Q: What does r²SCAN+rVV10 give for Li$_2$MgCl$_4$ in Imma?
A: The net moment is 0.00 μB/atom.

Q: What does r2SCAN meta-GGA give for a (101) slab of Sr$_5$NiPd$_2$Zn$_2$ in Pnma (alternative termination, non-spin-polarized)?
A: The work function is 2.50 eV.

Experimentally, LaNbO4 (C2/c) has a volume of 13.95 Å³/atom (diffraction).
Q: What does r2SCAN meta-GGA give for LaNbO4 in Cmc21?
A: The volume is 13.7 Å³/atom.

Q: What does DFT (PBEsol) give for Li$_3$Ir$_8$Ge$_5$ in Pm$\bar{3}$m?
A: The bulk modulus is 230 GPa.